DFT results

When rock-salt RbCl in Fm-3m is calculated with LAK, the volume is 35.1 Å³ per atom. Experiment gives it a volume of 35.60 Å³/atom (diffraction). When yttrium scandium aluminum garnet (Y$_3$Sc$_2$Al$_3$O$_{12}$) in #230 is calculated with PBEsol, the volume is 11.6 Å³ per atom. As measured, Y3Sc2Al3O12 (Ia-3d) has a volume of 11.55 Å³/atom (diffraction). We ran r²SCAN+D4 on D022 vanadium trialuminide in #139 and found that its volume is 14.3 Å³ per atom. We ran r²SCANh on MnGeO3 in Pbca and found that its volume is 12.2 Å³ per atom. In the lab, it shows a volume of 12.07 Å³/atom (diffraction).